DFT results

Compound & Space group & System & experimental value & Method & Remark & Calculated band gap [eV] \\
\hline
CdP4 & P21/c & on the r2SCAN structure & band gap = 0.91 eV & G₀W₀@r2SCAN & - & 1.1 \\
RhSi & #14 & - & - & optB88-vdW & - & 0.0 \\
tetragonal BaTiO3 & - & - & band gap = 3.3 eV (perovskite, approximate) & revTPSS & - & 1.9 \\
PrAlO3 & R-3c & - & - & r²SCAN & 4f levels left out & 4.5 \\
PbSiO3 & #13 & - & - & HSEsol & - & 4.2 \\
SrSeO4 & #14 & structure relaxed at the r²SCAN level & - & an optimally tuned hybrid with spin-orbit coupling & - & 7.6 \\
CrF3 & #167 & - & - & PBE0 & - & 6.0 \\
defect stannite HgIn2Te4 & - & using the r2SCAN-rVV10 relaxed structure & band gap = 0.9 eV (defect stannite, single crystal, 300 K, direct, E perpendicular to c, electroreflectance) & HSE & - & 1.2 \\
orthorhombic InVO4 & - & structure relaxed at the r²SCAN level & - & HSE & - & 4.7 \\
diamond cubic Si & #227 & - & band gap = 1.12 eV (diamond cubic, 300 K, absorptance spectroscopy with Tauc analysis) & HSE & - & 1.1 \\
chalcopyrite CuAlS2 & I-42d & on the r2SCAN structure & band gap = 3.49 eV (chalcopyrite) & an optimally tuned hybrid with spin-orbit coupling & - & 3.5 \\
TlAsS2 & #14 & - & band gap = 2.25 eV (lorandite, single crystal, polarized optical spectroscopy) & HSEsol & - & 2.1 \\
TlInP2Se6 & #2 & using the r2SCAN-rVV10 relaxed structure & - & LC-ωPBE & - & 6.6 \\
BaV2O6·H2O & P212121 & - & - & PBE0 & - & 5.7 \\
Mn3Ta2O8 & #88 & - & - & DFT-LDA & - & 1.3 \\
monoclinic NaNiO2 & - & - & - & rVV10 & - & 0.0 \\
CsTmZnTe3 & #63 & - & - & vdW-DF2 & 4f levels left out & 1.3 \\
BaAg2SnS4 & #23 & - & band gap = 1.88 eV (orthorhombic, single crystal) & r2SCAN+D4 & - & 0.8 \\
portlandite (Ca(OH)2) & - & - & - & B3LYP & - & 6.1 \\
YVO4 & #141 & structure relaxed at the r²SCAN level & band gap = 3.8 eV & HSE06 with spin-orbit coupling & - & 4.5 \\
Pb2(VO)3(SeO3)5 & #62 & - & Pb2(VO)3(SeO3)5 (orthorhombic): band gap = 3.14 eV & B3LYP & - & 4.1 \\
SbAs & #160 & using the r2SCAN-rVV10 relaxed structure & band gap = 0 eV (metallic, no gap) & HISS & - & 0.0 \\
calcite-type CdCO3 & - & - & - & revPBE & - & 2.6 \\
Ga2SnGeS6 & #43 & using the r2SCAN-rVV10 relaxed structure & - & DD-RSH-CAM with spin-orbit coupling & - & 2.6 \\